DFT results

beta-NaS in P63/mmc, +1.5% biaxial strain in the (11-20) plane by DFT-PBEsol -> lattice strain Δd/d$_0$ of the (11$\bar{2}$0) planes -0.937 %
quartz (SiO$_2$) in P3$_2$21, +2.4% biaxial strain parallel to (0001), zero out-of-plane strain by DFT-PBE -> lowest optical phonon frequency at Γ (imaginary shown as negative) 68.74 cm-1, mean clamped-ion dielectric constant 2.360; vs observed: unstrained SiO2 (α-quartz, P3121): electronic permittivity = 2.4
Na$_2$Mn$_2$AsSb in P4mm, under biaxial strain of -0.75% in the (001) plane by DFT-PBEsol -> magnetic moment per atom 0.00 μB/atom
La4MnFe3Si4 in P-4m2 by PET-OMat-S (machine-learned potential) -> ΔE$_f$ -0.56 eV/atom
ZnCdO2 in P4/mmm, +1.2% biaxial strain in the (100) plane by DFT (LDA) -> calculated bandgap 0.00 eV
CaH2O2 in P-3m1, +1.5% biaxial strain in the (0001) plane by DFT (LDA) -> calculated bandgap 3.93 eV
Sn2Ge2SeSTe2 in Pm, +3% biaxial strain in the (001) plane by rev-vdW-DF2 -> maximum distance from Sn to its first-shell neighbors 2.948 Å, lattice strain Δd/d$_0$ of the (001) planes -3.181 %
MgScLuO$_4$ in I4mm by SevenNet-0 (machine-learned potential) -> volume per atom 11.4 Å3/atom
HfTi$_3$O$_8$ in C2/m, -0.8% axial strain in the [001] direction by GFN1-xTB (tight binding) (remark: doubtful) -> electron effective mass m* 1.30 m₀
NaCuBr$_2$ in R$\bar{3}$m by DFT-r2SCAN -> ΔE$_f$ -1.06 eV/atom
LuCuS$_2$ in P3m1 by WC -> calculated bandgap 1.20 eV
SnSi3 in P3m1, +0.8% uniaxial strain along [11-20] by GFN1-xTB (tight binding) -> strain energy per atom 0.414 meV atom⁻¹, uniaxial stress (tension positive) 0.697 GPa
β-WB in Cmcm by PW91 -> density of states within about 0.2 eV of the Fermi energy 0.402 states/eV per atom, avg. Fermi velocity v$_F$ 6.637 10⁵ m/s
SnO$_2$ in P4$_2$/nmc, with the lattice vectors of ZrO$_2$ by SevenNet-0 (machine-learned potential) -> elastic modulus C$_{11}$ 264.1 GPa, elastic modulus C$_{12}$ 232.8 GPa, elastic modulus C$_{13}$ 74.40 GPa, elastic modulus C$_{33}$ 236.9 GPa, elastic modulus C$_{44}$ -28.51 GPa
rock-salt ZrN, +2.25% axial strain in the [001] direction by DFT-PBEsol -> density of states within about 0.2 eV of the Fermi energy 0.335 states/eV per atom, avg. Fermi velocity v$_F$ 10.02 10⁵ m/s, strain energy per atom 9.136 meV atom⁻¹, uniaxial stress (tension positive) 10.75 GPa
WSSe in P$\bar{3}$m1 by PBE+D3(BJ) (remark: without LO-TO splitting) -> top zone-centre optical mode 421 cm-1; vs observed: WSSe (Janus 2H-type monolayer, P3m1): highest zone-centre phonon = 420 cm⁻¹ (monolayer, 298 K, Raman)